orthorhombic PtSi (Pnma), (001) surface, 9.0 Å film; RPBE; electron work function: 4.73 eV [measured: PtSi (Pnma): work function 5.4 eV (300 K)]
bcc Fe(111), d_slab = 6.6 Å; PBEsol; electron work function: 3.99 eV [measured: work function 4.81 eV ((111) face)]
Rb2Pd3Se4 (rubidium palladium selenide) (Fddd, no. 70), (010) slab, d_slab = 8.3 Å; PBEsol; electron work function: 4.41 eV
rutile-type PdF2(100), d_slab = 9.6 Å; vdW-DF-cx; electron work function: 6.70 eV
ordered Mg2Si0.5Ge0.5(11-20) (R-3m, no. 166), d_slab = 6.7 Å; PBE; electron work function: 4.11 eV
TaVC2 (P4/mmm), (110) surface, 4.3 Å film; PW91; electron work function: 3.64 eV
V2CO2, sheet; LDA; electron work function: 5.74 eV
rock-salt TiN(110), d_slab = 9.0 Å; PBEsol; electron work function: 3.17 eV [measured: TiN (Fm-3m): work function 4.5 eV]
β-SrSi2(110), d_slab = 4.7 Å; r2SCAN+D4; electron work function: 2.90 eV
Fe-Ni compound Fe2Ni3, thin film exposing the (100) face, t_film ≈ 7 Å, surface ∥ parent {211}_cubic, outermost Ni → Co; PBE; electron work function: 4.43 eV
B2 CoHf(110), d_slab = 11.0 Å; PBE (remark: not the ground state; doubtful); electron work function: 4.04 eV
Mn-Fe-Ni compound MnFeNi2 (Pmmm, no. 47), (110) slab, d_slab = 4.0 Å; PBEsol (remark: not the ground state); electron work function: 4.70 eV